Simulation summary

Formula, Space group, Case, experiment, Functional, E_form [eV/atom]
tetragonal Li2Mn3O2F4, #115, -, -, r²SCAN+U, -2.57
trigonal BiTeI (bismuth tellurium iodide), #156, -, "formation enthalpy = -82.58 kJ/mol (298 K, EMF data of Aliev and Babanly 2008)", r²SCAN+rVV10, -0.41
orthorhombic LaAuO3, #57, -, -, GGA-PBE, -1.90
K6Te5, R3m, -, -, GGA-PBE, -0.86
orthorhombic ZrNbP, #62, -, -, GGA-PBE, -1.12
cubic C3N4 (tricarbon tetranitride), #220, NSP calculation, -, r²SCAN, 0.69
tetragonal YOBr (yttrium oxide bromide), #129, -, -, r²SCAN+rVV10, -3.27
IrAsTe, P213, -, -, r²SCAN, -0.50
monoclinic Ca2CoGe2, #12, -, -, r²SCAN, -0.53
GdHfOs4, F-43m, -, -, r²SCAN, -0.24
rhombohedral YSc(OH)6, #148, -, -, r²SCAN+rVV10, -2.11
trigonal BiCoIrO6, #149, -, -, r²SCAN, -1.07
tetragonal CsFeOSe, #76, -, -, r²SCAN, -1.35
In2O3, Pbcn, -, In2O3 (Ia-3): formation enthalpy = -930.9 kJ/mol (298 K), r²SCAN+rVV10, -1.88
CsCuCd2Se3, Ama2, -, -, HSE, -0.78
rhombohedral Zn(ClO4)2, #148, -, "Zn(ClO4)2 (phase not stated): formation enthalpy = -247.86 kJ/mol (298 K, solution calorimetry)", r²SCAN+rVV10, -0.28